With r2SCAN+rVV10, we obtain for RbNa5Bi2 (space group P3m1) an energy of formation of -0.48 eV/atom. Calculations on Mn3Sn (space group P63/mmc) with PBE yield a largest atomic moment of 2.57 μB, a magnetisation of 0.00 T, a size of the spin polarisation at Fermi level of 0.0 % and a lead of parallel spins over the best other order of -54 meV per magnetic atom. Experiment gives Mn3Sn (P63/mmc) an ordered moment of 2.54 μB (single crystal, for Mn, single-crystal neutron diffraction at 300 K). With r2SCAN, we obtain for Sr2NiMnO6 (space group R-3m) a volume of 11.4 Å³/atom. With PBE, we obtain for antiperovskite Sc3InB (space group Pm-3m) a calculated band gap of 0.00 eV. With HSE06, we obtain for BaSi3O7 (space group C2) a calculated band gap of 6.18 eV. Calculations on Ba2TeF2 (space group I4/mmm) with G0W0 with spin-orbit coupling yield a calculated band gap of 3.92 eV. With PBE, we obtain for HfOS (space group P213) an energy of formation of -2.51 eV/atom. Calculations on Ba3Dy4O9 (space group R3) with r2SCAN (remark: 4f moments left out) yield a net moment of 0.00 μB/atom. With r2SCAN+U+rVV10, we obtain for LiFePO4 (space group Cmcm) a density of 3.74 g/cm³. In experiments on LiFePO4 (olivine, Pnma), the density is 3.6 g/cm³ (theoretical density). Calculations on TiTaCo4Al2 (space group R-3m) with r2SCAN yield an energy of formation of -0.55 eV/atom. With r2SCAN, we obtain for Zr2Rh2Sn (space group P4/mbm) a calculated band gap of 0.00 eV. With r2SCAN, we obtain for Sr2Cr3NiAs4 (space group C2/m) a volume of 20.2 Å³/atom.